AgBaGdTe3 (Cmcm) by r2SCAN+rVV10 → volume 32 Å³ per atom
Li-Hg compound Li₃Hg (Fm3̄m) by PBE → theoretical density 5.25 g cm⁻³, energy relative to the most stable decomposition products -23 meV atom⁻¹, cohesive energy Ec 1.54 eV/atom, D(EF) 0.42 per eV per atom
Fe-Co-Ir compound Fe₄CoIr₃ (P4/mmm) by r2SCAN → net magnetic moment μ 0.0 μB/atom
GeNb₃S₆ (P6₃/mcm) by r2SCAN → net magnetic moment μ 0.0 μB/atom
SrZn2Sb2 (Pnma) by HSE06 → theoretical direct gap Eg^dir 0.64 eV [lab value: SrZn2Sb2 (P-3m1): band gap = 0.27 eV (polycrystal, thermal gap from the Seebeck maximum)]
Nb₃B₈ (niobium boride) (C2/m) by PBE → formation energy from the elements -0.6 eV/atom
KFeCl3 (Pnma) by r2SCAN+rVV10 → net magnetic moment μ 0.0 μB/atom
K-In compound KIn₄ (I4/mmm) by r2SCAN+rVV10 → theoretical band gap 0.0 eV
NaCo2InS4 (P-3m1) by r2SCAN → formation energy from the elements -0.8 eV/atom
CrBS₃ (R3̄c) by r2SCAN → formation energy from the elements -0.7 eV/atom
CdBrCl (P6₃mc) by r2SCAN+rVV10 → net magnetic moment μ 0.0 μB/atom
pyrite-type NiAs₂ by the RPA on formation and cohesion (on PBEsol's orbitals) (remark: from grey As) → compound formation energy from RPA total energies -0.26 eV/atom
NiCoMnF6 (Cmmm) by r2SCAN+U → theoretical density 4.40 g cm⁻³, energy relative to the most stable decomposition products 3 meV atom⁻¹
Ba-Ag-Ga compound BaAg₄Ga₄ (I422) by r2SCAN → volume 22 Å³ per atom
KBaMn₄As₄ (potassium barium manganese arsenide) (P4/mmm) by r2SCAN → largest atom-resolved magnetic moment 3.84 μ_B, volume magnetization μ0M 0.00 T, spin polarization ratio at the Fermi energy (absolute value) 0.0 %, energy of the lowest non-ferromagnetic order relative to the ferromagnetic state -326 meV per magnetic atom
Cs₂RhAsH₆ (P3̄m1) by r2SCAN → formation energy from the elements -0.1 eV/atom
BiSb (Cmc21) by r2SCAN+D4 → theoretical density 8.16 g cm⁻³, energy relative to the most stable decomposition products 35 meV atom⁻¹, D(EF) 0.09 per eV per atom [lab value: BiSb (R-3m): density = 8.392 g/cm³ (284.15 K, specific gravity of Bi-Sb alloy)]
RaB₂O₃F₂ (P321) by HSE06 → theoretical direct gap Eg^dir 8.36 eV, theoretical density 5.99 g cm⁻³, energy relative to the most stable decomposition products 66 meV atom⁻¹
GaPO4 (Imma) by PBE → theoretical direct gap Eg^dir 2.72 eV [lab value: GaPO4 (P3121): band gap = 7.1 eV]
BaPa₂O₆ (barium protactinium oxide) (P3̄1m) by r2SCAN → net magnetic moment μ 0.0 μB/atom
Rb₂AgRhI₆ (rubidium silver rhodium iodide) (Fm3̄m) by HSE06 → theoretical direct gap Eg^dir 0.62 eV
Gd-Mg compound GdMg₃ (Fm3̄m) by r2SCAN+rVV10 → formation energy from the elements -0.1 eV/atom
LiBeBO₃ (P2₁) by G₀W₀@r2SCAN, before the exciton → theoretical Eg (G0W0, no excitonic correction) 11.37 eV
BiIrS (P213) by r2SCAN → formation energy from the elements -0.3 eV/atom
RbMgSb (rubidium magnesium antimonide) (P6̄m2) by HSE06 → theoretical band gap 1.4 eV
VCl2 (P-31c) by r2SCAN+rVV10 → theoretical density 3.26 g cm⁻³, cohesive energy Ec 4.25 eV/atom [lab value: VCl2 (P-3m1): density = 3.09 g/cm³ (293 K), cohesive energy = 3.98 eV per atom (heats of formation)]
WFeB2 (Pnma), no spin by r2SCAN → formation energy from the elements -0.2 eV/atom
MnF4 (I41md) by r2SCANh → formation energy from the elements -2.5 eV/atom [lab value: MnF4 (phase not stated): formation enthalpy = -1108 kJ/mol (298 K)]
anhydrite (CaSO₄) (Cmcm) by r2SCAN → theoretical density 2.97 g cm⁻³, energy relative to the most stable decomposition products -255 meV atom⁻¹, cohesive energy Ec 5.13 eV/atom [lab value: density = 2970 kg/m³ (anhydrite, single crystal), cohesive energy = 2887.8 kJ/mol (298 K, standard enthalpy of atomisation)]
Mn₄As₂Te (I4̄m2) by r2SCAN+rVV10 → formation energy from the elements -0.4 eV/atom
rhombohedral GeTe by r2SCAN → volume 28 Å³ per atom [lab value: GeTe (Fm-3m): volume = 27.27 Å³/atom (diffraction)]
Tl₃PS₄ (Cmcm) by r2SCAN → volume 27 Å³ per atom [lab value: Tl3PS4 (Pnma): volume = 26.53 Å³/atom (diffraction)]